With HSEsol, we obtain for SrH (No. 164) a formation enthalpy of -0.4 eV per atom.
Calculations on CdTe (No. 63) with PBE yield a mean atomic volume of 41 Å^3/atom. Measurements on CdTe (F-43m) find a volume of 34.01 Å³/atom (diffraction).
With r²SCAN+U, we obtain for KNiO2 (C2/m) (remark: the magnetic order is undecided) a largest site-resolved magnetic moment of 0.83 Bohr magnetons, a magnetic polarization J of 0.17 T and an energy of the lowest non-ferromagnetic order relative to the ferromagnetic state of -0.2 meV per magnetic atom.
With r²SCAN+U+rVV10, we obtain for MoTcCl₇ (No. 12) a mean atomic volume of 24 Å^3/atom.
With r²SCAN, we obtain for CoPt₂Se₄ (No. 227) a ρ_calc of 9.11 g cm⁻³, a formation energy with respect to competing phases of 89 meV/atom, an atomization energy per atom of 4.05 eV per atom and a total density of states (TDOS) at EF of 0.28 per eV per atom.
With LAK, we obtain for K₃P (No. 194) a formation enthalpy of -0.4 eV per atom.
Calculations on pyrochlore Ca₂Os₂O₇ with r²SCAN yield a ρ_calc of 7.02 g cm⁻³ and an atomization energy per atom of 5.62 eV per atom.
With r²SCAN+rVV10, we obtain for Pa₂ZrO₆S (No. 164) a mean atomic volume of 15 Å^3/atom.
Calculations on TiNiGa (No. 194) with r²SCAN yield a largest site-resolved magnetic moment of 0.37 Bohr magnetons, a magnetic polarization J of 0.00 T, a modulus of the electron spin polarization P(EF) of 0.0 % and an energy of the lowest non-ferromagnetic order relative to the ferromagnetic state of -4.4 meV per magnetic atom.
With r²SCAN+rVV10, we obtain for CsP₂ON₃ (No. 74) a formation enthalpy of -1.1 eV per atom.
Calculations on Ag₂CuNbSe₄ (No. 23) with r²SCAN yield a formation enthalpy of -0.5 eV per atom.
Calculations on MoCrB₄ (No. 160) with r²SCAN yield a bulk modulus K of 304 GPa.
Calculations on Ca₂PF (No. 166) with r²SCAN yield a ρ_calc of 2.59 g cm⁻³, a formation energy with respect to competing phases of 214 meV/atom and an atomization energy per atom of 4.32 eV per atom.
With r²SCAN+rVV10, we obtain for RhTeI (C2/m) a ρ_calc of 7.02 g cm⁻³, a formation energy with respect to competing phases of -14 meV/atom and an atomization energy per atom of 3.68 eV per atom.
With r²SCAN, we obtain for Cs₂InBi (No. 73) a ρ_calc of 5.02 g cm⁻³, a formation energy with respect to competing phases of 75 meV/atom and an atomization energy per atom of 1.93 eV per atom.
Calculations on TlNO₂ (No. 38) with r²SCAN+rVV10 yield a total magnetic moment per atom of 0.0 Bohr magnetons per atom.
With PBEsol+DMFT at 600 K, paramagnetic, we obtain for Li₄AlCr₃O₈ (No. 10) a max. local √⟨m_z²⟩ (DMFT) of 3.05 Bohr magnetons, a maximum persistent local magnetic moment along one axis in the paramagnetic state (DMFT) of 2.9 Bohr magnetons and a DMFT band gap in the paramagnetic phase of 2.9 eV.
With PBE, we obtain for AgLaOS (No. 129) a calculated energy gap of 1.3 eV.
Calculations on TlMgGaO₄ (No. 160) with HSE06 yield a calculated minimum vertical gap between the valence and conduction bands of 2.42 eV.
Calculations on Sr3Cd2As4 (C2/m) with r²SCAN+rVV10 yield a ρ_calc of 5.50 g cm⁻³, a formation energy with respect to competing phases of 9 meV/atom, an atomization energy per atom of 3.31 eV per atom and a total density of states (TDOS) at EF of 0.09 per eV per atom.
With r²SCAN, we obtain for ZnZrTa2O8 (P2) a modulus of rigidity of 67 GPa and a Young's modulus E of 178 GPa.
Calculations on CePtIn (No. 189) with PBE yield a modulus of rigidity of 37.1 GPa and a Young's modulus E of 99 GPa.
Calculations on Mn4O2I3Br (Amm2) with r²SCAN yield a formation enthalpy of -1.2 eV per atom.
With PBE, we obtain for MgMnO₂ (No. 166) a calculated energy gap of 1.3 eV.
Calculations on Zr₈H₉ (No. 216) with a learned potential, harmonic, on a structure that the potential relaxed and DFT didn't yield a MLIP-predicted lowest ω_opt(Γ) (< 0 if imaginary) of 77 cm⁻¹, a highest zone-centre mode wavenumber from an ML force field neglecting LO/TO splitting of 1309 cm⁻¹, a lowest cell-doubling zone-boundary phonon frequency (MLIP, imaginary modes shown as negative) of 60 cm⁻¹, an imaginary soft-mode frequency from an ML potential (most negative value, 0 if none) of 0 cm⁻¹, a highest phonon frequency from a machine-learned interatomic potential of 1315 cm⁻¹ and an average vibrational frequency calculated with a machine-learned force field of 688 cm⁻¹.
With r²SCAN, we obtain for MnNbO₄ (No. 113) a mean atomic volume of 11 Å^3/atom.
With PBE, we obtain for Cs₆Te₂S (No. 164) a mean atomic volume of 56 Å^3/atom.
With r²SCAN, we obtain for Pd3Pb2Se2 (R-3m) a formation enthalpy of -0.5 eV per atom.
Calculations on Ca3LuSi6 (Amm2) with r²SCAN yield a formation enthalpy of -0.5 eV per atom.
Calculations on KNaHgTe2 (I-4m2) with HSE06 yield a calculated minimum vertical gap between the valence and conduction bands of 0.90 eV.
With the RPA on formation and cohesion (on PBEsol's orbitals), we obtain for MgCoGe (No. 62) a cohesive energy in the random-phase approximation of 3.39 eV per atom.
With r²SCAN+U, we obtain for RbFeF₅ (No. 71) a largest site-resolved magnetic moment of 3.24 Bohr magnetons, a magnetic polarization J of 0.00 T and an energy of the lowest non-ferromagnetic order relative to the ferromagnetic state of -84.7 meV per magnetic atom.